Simulation summary

Formula	Space group	System	Theory	Volume [Å³/atom]	expt.
Ba-I	-	-	r²SCAN	66	volume 62.50 Å³/atom (5 K, diffraction)
NbW3CrN5	P3m1	-0.5% biaxial strain in the (0001) plane	GGA-PBE	10	-
Cd2SSe	P3m1	-2.4% biaxial strain in the (0001) plane	Stillinger-Weber (force field)	25	-
LaAs	P63/mmc	started as NiAs type	r²SCAN	31	LaAs (Fm-3m): volume 29.09 Å³/atom (diffraction)
SnGeO2	P4/nmm	-	LDA	15	-
quartz (SiO2)	P3221	-	r²SCAN	13	volume 12.56 Å³/atom (diffraction)
Li9P2N	R-3m	-	MACE-MPA-0+D3(BJ) (machine-learned potential)	16	-
ZrTiO4	C2/m	-1.5% biaxial strain in the (001) plane	rigid-ion Morse (force field)	13	-
In2GaAlN4	P3m1	+1.5% biaxial strain in the (11-20) plane	GFN1-xTB (tight binding)	15	-
Mn3C	Cmcm	at 6 GPa	PET-MAD-S 1.6 (machine-learned potential)	9	-
Sr2Hg4CdIn	R-3m	+1.6% uniaxial strain along [1-100]	vdW-DF-cx	25	-
marcasite-type RuP2	Pnnm	-	GGA-PBE	15	volume 14.42 Å³/atom (diffraction)
BeHg2Cd2Te5	R3m	-	PET-OMAD-S (machine-learned potential)	32	-
CdZn2SeTe2	Cm	+1.2% biaxial strain in the (010) plane	r²SCAN	29	-
LaMnPS	P4/nmm	at 4 GPa	GGA-PBEsol	17	-
BiFeO3	R3m	-	r2SCAN+rVV10	13	BiFeO3 (R3c): volume 12.36 Å³/atom (296 K, diffraction)
Zn4S3Se	P3m1	-	GGA-PBE	21	-
TiTaAl2	Pmmm	-	GGA-PBE	16	-
rhombohedral BaTiO3	-	-	GGA-PBEsol	13	volume 12.83 Å³/atom (diffraction)
In2GaAlP4	P-4m2	-	PET-OMat-S+D3(BJ) (machine-learned potential)	23	-
LiNbO3-type NiTiO3	-	+1% biaxial strain in the (0001) plane	r²SCAN	10	unstrained NiTiO3 (R-3): volume 10.08 Å³/atom (diffraction)
cubic ZnS	-	-1% biaxial strain in the (001) plane	GGA-PBEsol	19	unstrained ZnS (F-43m): volume 20.51 Å³/atom (diffraction)
Pb3WS6	Fm-3m	-	GGA-PBEsol	25	-
NaSbTe2	R-3m	-	LDA	30	-